At the r2SCAN level, tetragonal CeSiO4 (I41/amd, No. 141) shows a modulus of rigidity of 62 GPa and a tensile modulus of 165 GPa.
According to r2SCAN, monoclinic BeAl2SiN4 (Pc, No. 7) has a ρ of 3.27 g/cm^3, a formation energy ΔE_cp relative to the most competing phases of 20 meV atom⁻¹ and an E_coh per atom of 5.85 eV per atom.
According to r2SCAN, tetragonal Th2NiC2(1 1 0) (I4/mmm, No. 139) (NM calculation) has a γ_surf of 1.17 J m⁻².
At the r2SCAN level, monoclinic Al2Se3 (Cc, No. 9) shows a K_0 of 33 GPa.
According to r2SCAN, tetragonal RbZn4As3(1 0 3) (P4/mmm, No. 123) has a γ_surf of 0.35 J m⁻².
At the r2SCAN level, cubic Fe4Co8GaSi3 (Pm-3m, No. 221) shows a modulus of rigidity of 121 GPa and a tensile modulus of 308 GPa.
At the r2SCAN+rVV10 level, monoclinic AgCdGaTe3 (Cc, No. 9) shows a modulus of rigidity of 15 GPa and a tensile modulus of 41 GPa.
According to PBEsol+DMFT at 600 K with a fixed double counting, paramagnetic, Dy2OsGa3 (P63/mmc) (remark: 4f levels left out; 4f moments left out) has a DMFT-calculated electronic gap of the paramagnet of 0.0 eV, a mass enhancement m*/m from DFT+DMFT of 1.03, a linear specific-heat coefficient γ (DMFT, per f.u.) of 6.1 mJ/(mol K²), an instantaneous local moment from dynamical mean-field theory of 1.528 μB and a DMFT local moment m_loc on long timescales of 0.00 μB.
At the r2SCAN level, Ta3Sb (Pm-3n) shows a volume per atom of 18.3 Å^3/atom. In the lab, it shows a volume of 18.24 Å³/atom (diffraction).
At the r2SCAN+rVV10 level, cubic Ba6ZrS8 (Fm-3m, No. 225) shows a ρ of 3.97 g/cm^3, a formation energy ΔE_cp relative to the most competing phases of 46 meV atom⁻¹ and an E_coh per atom of 5.24 eV per atom.
According to r2SCAN, V2PtC (P63/mmc) has a modulus of rigidity of 127 GPa and a tensile modulus of 327 GPa.
At the r2SCAN+U+rVV10 level, rhombohedral NiTiF6 (R-3, No. 148) shows a ρ of 3.83 g/cm^3 and a formation energy ΔE_cp relative to the most competing phases of -42 meV atom⁻¹.
At the HSE06 level, monoclinic SnGeO4 (P2/c, No. 13) shows a calculated VBM–CBM gap of 3.53 eV.
At the r2SCAN level, hexagonal LaIrSn(11-20) (P-62m, No. 189) shows a γ_surf of 1.14 J m⁻².
At the r2SCAN level, orthorhombic Co3In2Ge2 (Immm, No. 71) shows a net magnetization of 0.22 μB/atom.
According to diffusion Monte Carlo on cohesion (with LDA's fixed nodes, against r2SCAN), rhombohedral BaSrO2 (R-3m, No. 166) has a cohesive energy correction ΔE_coh from diffusion quantum Monte Carlo of -0.14 eV per atom.